DFT results

- tetragonal GaMn₃: PBE density of states N(E) averaged over approximately EF ± 0.2 eV 0.723 states/eV per atom, Fermi velocity averaged over the Fermi surface 3.150 10⁵ m/s, electron spin polarization in an energy window around EF -51.91 %, maximum spin magnetic moment on a single atom 3.169 Bohr magnetons [measured: ordered moment = 3 μB (powder, for Mn, neutron diffraction)]
- tungsten sulfide WS₂ (P6₃/mmc), -2.4% (0001) biaxial strain: r2SCAN+D3(BJ)-ATM lowest zone-center optical phonon frequency (negative if imaginary) 24.42 cm^-1
- W-Al compound W₃Al (Immm), under uniaxial strain of +2.4% in the [001] direction: PET-OMAD-S (machine-learned potential) elastic strain energy 6.079 meV/atom, longitudinal stress in uniaxial tension (+) or compression (−) 5.348 GPa
- barium lead tin fluoride Ba₂PbSnF₈ (P4mm): LDA calculated direct band gap 3.311 eV
- Cd₆S₃SeTe₂ (P3m1): PET-OMat-S (machine-learned potential) V/N 30.0 A^3/atom
- CoZnCr4O8 (F-43m): LDA+U net magnetic moment μ 1.07 μB/atom
- sodium strontium yttrium selenide Na₃SrYSe₄ (P4̄3m), cell parameters taken from Na₃CaYSe₄: r²SCAN directional harmonic mean hole mass ⟨1/mh*⟩⁻¹ 1.216 mₑ
- tin hafnium oxide SnHfO₄ (P2₁/c): MACE-MPA-0 (machine-learned potential) formation energy -2.73 eV per atom
- nitratine (NaNO₃): LDA calculated direct band gap 3.139 eV
- Rh-Cu-Al compound RhCuAl₂ (P4/mmm), -2% (001) biaxial strain: WC calculated band-gap energy 0.00 eV
- CoMo₃BC₂ (Cmcm): PBE maximum spin magnetic moment on a single atom 0.000 Bohr magnetons
- Au-Cu-Ag compound Au₃Cu₂Ag₃ (P4̄m2), +3% (001) biaxial strain, out-of-plane dimension fixed: EAM (force field) elastic strain energy 23.56 meV/atom, average in-plane stress (tensile positive) 7.301 GPa